tetragonal NaKMnF4 in I4mm by HSE → computed bandgap 3.5 eV
InLiO in P4/mmm, +1.5% biaxial strain in the (001) plane by GGA-PBE → computed bandgap 0.0 eV
rhombohedral Mg6ZnS7 in R-3m, -1.5% axial strain in the [0001] direction by GGA-PBE → computed bandgap 1.9 eV
rhombohedral La2PbHfO6 in R-3 by HSE03 → computed bandgap 3.4 eV
SrZnRuO4 in I4mm by HSE → computed bandgap 0.0 eV
Mg2Si in Fm-3m by PBE0@PBE → computed bandgap 1.2 eV; vs experiment: band gap 0.77 eV (antifluorite, 0 K)
hexagonal Hf6NiSb2 in P-62m, biaxial ε∥ = +1%, (0001) plane by GGA-PBEsol → computed bandgap 0.0 eV
Ir3Ni3Cd8 in C2/m, +0.8% biaxial strain in the (010) plane by GGA-PBE → computed bandgap 0.0 eV
hexagonal cadmium(II) telluride by HSE → computed bandgap 1.2 eV; vs experiment: CdTe (wurtzite, P63mc): band gap 1.53 eV (nanostructure, micro-photoluminescence)
GePtS2Se2 in P2/m by HSEsol → computed bandgap 0.7 eV
tetragonal Tl2Na2OBr2 in I4/mmm by r²SCAN+D4 → computed bandgap 0.9 eV
trigonal ScGa2N3 in P3m1 by LDA → computed bandgap 2.1 eV
hexagonal ZnSnO2 in P-6m2 by rev-vdW-DF2 → computed bandgap 0.0 eV
rhombohedral InGaO3 in R-3 by HSE06@PBE → computed bandgap 3.3 eV; vs experiment: InGaO3 (β-Ga2O3 type, C2/m): band gap 3.3 eV (approximate)
L12 MnPt3 in Pm-3m, external pressure of 12 GPa by LDA → computed bandgap 0.0 eV
monoclinic TaSbO5 in P2/m by HSE → computed bandgap 2.5 eV